1. monoclinic IO₂F in C2: r2SCAN formation energy -0.58 eV per atom
2. LaAl3C3 in P63/mmc: r2SCAN formation energy -0.26 eV per atom
3. tetragonal Rh₃Sn₄ intermetallic in I4₁/a: r2SCAN formation energy -0.41 eV per atom
4. rhombohedral Mn₃GeC in R-3m: PBE formation energy -0.06 eV per atom
5. tetragonal RbSn₂Br₅ (rubidium tin bromide) in I4/mcm: r²SCAN+rVV10 formation energy -1.16 eV per atom
6. monoclinic MgNb₂S₄ (magnesium niobium sulfide) in Pm: r2SCAN formation energy -1.44 eV per atom
7. tetragonal SrHgTl₂ intermetallic in P4/mmm: r2SCAN formation energy -0.33 eV per atom
8. α-Na₂MoO₄: r2SCAN formation energy -2.24 eV per atom; vs experiment: formation enthalpy -1468 kJ/mol, or -2.173 eV/atom (298.15 K, solution calorimetry)
9. MoGa3 in I4/mmm: r2SCAN formation energy -0.08 eV per atom
10. rhombohedral BaAl₂O(BO₃)₂ in R32: r2SCAN formation energy -3.06 eV per atom
11. orthorhombic SrPtAl₂ intermetallic in Cmcm: r2SCAN formation energy -0.89 eV per atom
12. hexagonal CsTlO(CO₃) in P-6: r2SCAN formation energy -1.33 eV per atom
13. orthorhombic Y₃Co₄Ga₇ intermetallic in Immm: r2SCAN formation energy -0.45 eV per atom
14. scheelite HfGeO₄: r2SCAN formation energy -2.84 eV per atom
15. monoclinic ordered Zn₂SeI₁.₅Br₀.₅ in C2: HSE06+D3 formation energy -0.78 eV per atom
16. tetragonal Ag₂Hg(CN)₂Br₂ in P4mm: r²SCAN+rVV10 formation energy 0.20 eV per atom
17. hexagonal NaNbS₂ (sodium niobium sulfide) in P-6m2: r²SCAN+rVV10 formation energy -1.44 eV per atom
18. NaLi2VO4 in Pmn21: r²SCAN+rVV10 formation energy -2.51 eV per atom
19. hexagonal Mo₃P₅ (molybdenum phosphide) in P-6m2: r2SCAN formation energy -0.59 eV per atom
20. monoclinic NaTlO (sodium thallium oxide) in Cm: r²SCAN+rVV10 formation energy -1.09 eV per atom
21. ScTi3N4 in Pm-3m: r2SCAN formation energy -1.97 eV per atom
22. orthorhombic ordered ScGe₀.₂₅Si₀.₇₅ in Pmm2: PBEsol formation energy -0.91 eV per atom
23. triclinic NaNbWO₆ (sodium niobium tungsten oxide) in P1: r2SCAN formation energy -2.55 eV per atom
24. orthorhombic CaLaO₂I in Cmcm: HSE06 formation energy -2.94 eV per atom
25. trigonal CdSb₂Br₂ in P-3m1: rev-vdW-DF2 formation energy -0.48 eV per atom
26. monoclinic ordered IrGe₀.₅Si₀.₅ in P2₁/c: PBEsol formation energy -0.51 eV per atom
27. hexagonal Cs₃HfTe₃I in P6₃: r²SCAN+rVV10 formation energy -1.35 eV per atom
28. trigonal PdCuSn₂ intermetallic in P-3m1: r2SCAN formation energy -0.25 eV per atom
29. orthorhombic YNbCo₂Ge₂Si₂ in Immm: PBEsol formation energy -0.74 eV per atom
30. orthorhombic Ni₂Si₃P₅ in Imm2: r2SCAN formation energy -0.29 eV per atom
31. tetragonal Li₂TiN₂ (lithium titanium nitride) in I-42d: r²SCAN+rVV10 formation energy -1.19 eV per atom
32. monoclinic HoRh₃O₆ (holmium rhodium oxide) in C2/m: r2SCAN formation energy -1.62 eV per atom